| compound | symmetry | case | method | remark | result | observed |
|---|---|---|---|---|---|---|
| tetragonal Nb-Ag-Cu compound Nb2AgCu | P4mm, No. 99 | - | PET-MAD-S 1.6 (machine-learned potential) | - | compression modulus 140 GPa | - |
| orthorhombic titanium tungsten oxide (TiWO5) | Pmn21, No. 31 | biaxially strained by -1% in the (001) plane | PET-OMAD-S (machine-learned potential) | - | cell volume per atom 12.9 Å^3/atom | - |
| trigonal iridium palladium nickel silicide (IrPd2NiSi2) | P3m1, No. 156 | - | DFT (r2SCAN) | doubtful: it includes the strain energy of another functional's geometry | enthalpy of formation -0.49 eV/atom | - |
| BaO6BrCl | Cc | - | MACE-MPA-0+D3(BJ) (machine-learned potential) | - | compression modulus 18 GPa | - |
| tetragonal barium lead tin oxide (BaPbSn2O6) | P4/mmm, No. 123 | applied [100]–[001] shear of +2.4% | DFT-PBEsol | - | calculated band gap 1.06 eV | - |
| orthorhombic ordered Ge0.25Si0.75O2 | Immm, No. 71 | biaxially strained by +1.5% in the (001) plane | rigid-ion Morse (force field) | - | cell volume per atom 8.8 Å^3/atom | - |
| trigonal Pt-Ni-Cu compound PtNiCu3 | P3m1, No. 156 | - | DFT (LDA) | doubtful | D(E) averaged from about 0.2 eV below to about 0.2 eV above EF 0.770 states/eV per atom | - |
| orthorhombic niobium tungsten molybdenum selenide (NbWMo2Se8) | Pmm2, No. 25 | - | GFN1-xTB (tight binding) | - | D(E) averaged from about 0.4 eV below to about 0.4 eV above EF 0.314 states/eV per atom; shear modulus (VRH average) 25.63 GPa; Young's modulus (Voigt–Reuss–Hill average) 65.61 GPa; ν (Hill average) 0.280 | - |
| monoclinic ordered W0.5Mo0.5S2 | Pm, No. 6 | biaxially strained by +0.75% in the (001) plane | rev-vdW-DF2 | - | hole effective mass (harmonic mean over directions) 0.687 m₀; energy relative to the unstrained structure 1.760 meV atom⁻¹; mean biaxial stress (tension positive) 2.069 GPa | - |
| trigonal titanium iron tin carbide (Ti3Fe6Sn2C) | P-3m1, No. 164 | - | DFT-PBEsol | - | cell volume per atom 12.1 Å^3/atom | - |
| Cd5S3Se2 | I-4m2 | - | Stillinger-Weber (force field) | - | cell volume per atom 25.9 Å^3/atom | - |
| W2Mo2Te5SSe2 | Cm | +2.4% biaxial strain in the (100) plane | SCAN | - | hole effective mass (harmonic mean over directions) 1.088 m₀ | - |
| tetragonal cobalt palladium silicide (Co2Pd3Si10) | I4/mmm, No. 139 | - | DFT-PBEsol | - | enthalpy of formation -0.43 eV/atom | - |
| tetragonal K2SrH2I2 | P4/mmm, No. 123 | at 4 GPa | PET-OMAD-S+D3(BJ) (machine-learned potential) | - | cell volume per atom 27.1 Å^3/atom | - |
| Ge4S7Se | P3m1 | +3% biaxial strain in the (0001) plane | PBE+D3(BJ) | - | energy relative to the unstrained structure 16.77 meV atom⁻¹; mean biaxial stress (tension positive) 4.533 GPa | - |
| InGa2P2As | P3m1 | - | MACE-MPA-0 (machine-learned potential) | - | compression modulus 68 GPa | - |
| CoFeN2 | P-4m2 | +0.8% biaxial strain in the (001) plane | DFT-PBEsol | - | D(E) averaged from about 0.2 eV below to about 0.2 eV above EF 0.641 states/eV per atom; mean magnitude of the group velocity on the Fermi surface 3.366 10⁵ m/s; energy relative to the unstrained structure 1.164 meV atom⁻¹; mean biaxial stress (tension positive) 2.250 GPa | - |
| cubic potassium thallium chromium fluoride (KTlCr2F6) | Fm-3m, No. 225 | biaxially strained by +3% in the (001) plane | DFT-PBEsol | - | largest single-site spin moment (m_max) 3.698 μB; energy relative to the unstrained structure 9.002 meV atom⁻¹; mean biaxial stress (tension positive) 3.526 GPa | - |
| ordered Sn0.5Ge0.5Sb2Te4 | - | sheet | HSE03 | doubtful: the k-points may have missed a band edge, or a crossing of bands | EA 4.11 eV | - |
| rhombohedral Ru-Sn compound Ru3Sn2 | R-3m, No. 166 | - | DFT-PBEsol | - | D(E) averaged from about 0.2 eV below to about 0.2 eV above EF 1.237 states/eV per atom; spin polarization near EF -4.93 %; largest single-site spin moment (m_max) 0.295 μB | - |
| Ru4PtCu4Al3 | Cm | +1% biaxial strain in the (001) plane | DFT-PBE | - | cell volume per atom 13.7 Å^3/atom | - |
| LuInN2 | P3m1 | - | DFT (LDA) | doubtful | εs 11.9 | - |
| antifluorite Mg2Pb | - | at 1.5 GPa | DFT-PBEsol | - | cell volume per atom 25.7 Å^3/atom | Mg2Pb (Fm-3m) at ambient pressure: volume = 26.62 Å³/atom (diffraction) |
| Ni2PI | P-6m2 | - | DFT-PBE | - | D(E) averaged from about 0.2 eV below to about 0.2 eV above EF 0.821 states/eV per atom; mean magnitude of the group velocity on the Fermi surface 3.385 10⁵ m/s | - |
| rhombohedral zinc tin oxide (ZnSnO3) | R3m, No. 160 | biaxially strained by +1.2% in the (0001) plane | PET-MAD-S 1.6+D3(BJ) (machine-learned potential) | without LO-TO splitting | top zone-centre optical mode 592 cm^-1 | - |
| GaAlNAs | Pm | - | DFT-PBEsol | - | cell volume per atom 16.0 Å^3/atom | - |
| trigonal ordered In0.5Ga0.5N | P3m1, No. 156 | - | GW (G₀W₀@PBE) | - | calculated lowest direct bandgap 0.770 eV | In0.5Ga0.5N (alloy, wurtzite, P63mc): band gap = 1.75 eV (film, 295 K, optical absorption) |
| 2H-SiC | P63mc, No. 186 | - | PET-OMat-S (machine-learned potential) | - | shear modulus (VRH average) 187.2 GPa; Young's modulus (Voigt–Reuss–Hill average) 432.6 GPa; C11 489.9 GPa; C12 101.3 GPa; C13 39.83 GPa; C33 541.1 GPa | SiC (phase not stated): shear modulus = 192 GPa (ceramic, armour-grade tile, density 3.154 g/cm3, ultrasonic); SiC (α, P63mc): Young's modulus = 414 GPa (ceramic) |
| HfTi3O8 | Immm | - | DFT (r2SCAN) | - | unit-cell parameter a 6.054 Å; b-axis lattice constant 6.560 Å; unit cell dimension c 6.609 Å; mass per unit volume 5.694 g/cm3; average nearest-neighbour interatomic distance 1.965 Å; shortest Ti–neighbor distance in the first coordination shell 1.943 Å | - |
| Fe5Co3 | Im-3m | - | DFT-PBEsol | - | cell volume per atom 11.1 Å^3/atom | - |
| zinc-blende InBi | - | - | optB88-vdW | doubtful | D(E) averaged from about 0.2 eV below to about 0.2 eV above EF 0.122 states/eV per atom | - |
| monoclinic Ag6GeCrS8 | Pm, No. 6 | biaxially strained by -1% in the (010) plane | DFT-PBEsol | - | cell volume per atom 21.0 Å^3/atom | - |